DFT results

When Ge3SiO8 (C2/m) is calculated with HSE06+BSE, the refractive index n at 589 nm with electron-hole interaction is 1.959.

We ran HSE06+BSE on YAlN2 (P3m1, No. 156) (-0.5% biaxial strain in the (10-10) plane) and found that its refractive index n at 589 nm with electron-hole interaction is 2.577.

We ran HSE06+BSE on InGaO3 (R3c, No. 161) (+0.75% biaxial strain in the (0001) plane) and found that its refractive index n at 589 nm with electron-hole interaction is 2.124.

In the lab, CN (Pbca) shows a refractive index of 1.462 (film, at 670 nm, 100 K, two-laser interferometry). We ran HSE06+BSE on CN (Pnnm) (+1.6% biaxial strain in the (010) plane) and found that its refractive index n at 589 nm with electron-hole interaction is 2.287.

When Mg3ZnO4 (P-43m, No. 215) (at 16 GPa) is calculated with HSE06+BSE, the refractive index n at 589 nm with electron-hole interaction is 1.845.

We ran G0W0+BSE on Ga2AlN3 (I-4m2, No. 119) and found that its refractive index n at 589 nm with electron-hole interaction is 2.278.

As measured, AlN (phase not stated) at ambient pressure has a refractive index of 2.2 (visible light). We ran HSE06+BSE on AlN (R3m) (at 5 GPa) and found that its refractive index n at 589 nm with electron-hole interaction is 2.162.

When RbScSe2 (P-3m1, No. 164) is calculated with G0W0+BSE, the refractive index n at 589 nm with electron-hole interaction is 2.484.

When β-lithium antimonide (+2% biaxial strain in the (001) plane) is calculated with G0W0+BSE, the refractive index n at 589 nm with electron-hole interaction is 3.767.

When HfO2 (monoclinic, P21/c) is measured, the refractive index is 1.88 (film, at 630 nm, sputtered 120 min, 410 nm thick, spectrophotometry). We ran HSE06+BSE on monoclinic HfO2 (P21/c) (-2% biaxial strain in the (010) plane) and found that its refractive index n at 589 nm with electron-hole interaction is 2.235.

When YAl2GaN4 (Pmm2) is calculated with HSE06+BSE, the refractive index n at 589 nm with electron-hole interaction is 2.486.

In the lab, GaN (F-43m) shows a refractive index of 2.3 (sphalerite, 298 K, average between LO phonon and gap (n infinity)). When zinc-blende gallium nitride is calculated with G0W0+BSE, the refractive index n at 589 nm with electron-hole interaction is 2.436.

When CsPb2F5 (I4/mmm, No. 139) (+1.6% uniaxial strain along [100], other dimensions held) is calculated with HSE06+BSE, the refractive index n at 589 nm with electron-hole interaction is 2.013.

We ran HSE06+BSE on AlBN2 (P3m1, No. 156) (+1% biaxial strain in the (0001) plane) and found that its refractive index n at 589 nm with electron-hole interaction is 2.275.

We ran HSE06+BSE on Mg2NF (I41/amd) (at 20 GPa) and found that its refractive index n at 589 nm with electron-hole interaction is 1.927.

Experiment gives unstrained SrAl2O4 (P21) a refractive index of 1.663 (at 589 nm, greatest principal value). When strontium aluminate (C2, No. 5) (+0.75% biaxial strain in the (010) plane) is calculated with HSE06+BSE, the refractive index n at 589 nm with electron-hole interaction is 1.758.

In the lab, unstrained PbTiO3 (tetragonal, P4mm) shows a refractive index of 2.75 (at 589 nm). When macedonite (lead titanate) (+1.5% uniaxial strain along [110], other dimensions held) is calculated with HSE06+BSE, the refractive index n at 589 nm with electron-hole interaction is 2.643.

When orthorhombic beryllium silicon nitride (at 2.5 GPa) is calculated with HSE06+BSE, the refractive index n at 589 nm with electron-hole interaction is 2.155.

We ran G0W0+BSE on SrMgO2 (P4/nmm, No. 129) and found that its refractive index n at 589 nm with electron-hole interaction is 1.925.

When MgBeZn2S4 (P3m1, No. 156) is calculated with HSE06+BSE, the refractive index n at 589 nm with electron-hole interaction is 2.377.

We ran HSE06+BSE on Ba2BiTaO6 (C2/m) (+2% uniaxial strain along [001]) and found that its refractive index n at 589 nm with electron-hole interaction is 2.467.

When unstrained Mg2SiO4 (forsterite) is measured, the refractive index is 1.67 (at 589 nm, single value for birefringent crystal). When magnesium orthosilicate (Cmc21, No. 36) (+2.4% biaxial strain in the (001) plane) is calculated with HSE06+BSE, the refractive index n at 589 nm with electron-hole interaction is 1.814.

When MgGa2SiN4 (I-42m, No. 121) (at 9 GPa) is calculated with G0W0+BSE, the refractive index n at 589 nm with electron-hole interaction is 2.234.

In experiments on Al2Si2O7 (high-pressure phase), the refractive index is 1.757 (at 589 nm, mean index, synthesised above about 100 kbar, possible OH content). When Al2Si2O7 (C2/m) is calculated with HSE06+BSE, the refractive index n at 589 nm with electron-hole interaction is 1.754.